Compound; Space group; Case; Method; Calculated band gap [eV]; measured
Zr4B2TeSe; P-6m2; -; HISS; 0.00; -
PbHg3TeSe3; Cm; with the lattice vectors of CdHg3TeSe3; GW (G0W0 from r2SCAN); 1.43; -
Sr2InTaO6; C2/m; with the lattice vectors of Sr2GaTaO6; AM05; 4.41; unstrained Sr2InTaO6 (P21/c): band gap = 3.84 eV (powder, diffuse reflectance)
PTe; I4/mmm; -; PBEsol+SOC; 0.00; -
Cu2SiS2Se; Imm2; with the lattice vectors of Cu2GeS2Se; DFT-HSE06; 1.20; -
BaNiO3; P6_3mc; +3% axial strain in the [11-20] direction; DFT-PBEsol; 1.08; -
Cu3RhAl4; Cmmm; -; SCAN; 0.00; -
Sn3Cu2In; P-6m2; -; HSE03; 0.00; -
Mg5S3SeTe; Imm2; under 1 GPa; DFT-HSE06; 2.59; -
CaCuTeF; P4/nmm; -; DFT-HSE06; 2.66; -
Mg2SeTe; I-42d; -; DFT-HSE06; 3.22; -
TiRuCN; R-3m; -; HISS+SOC; 0.00; -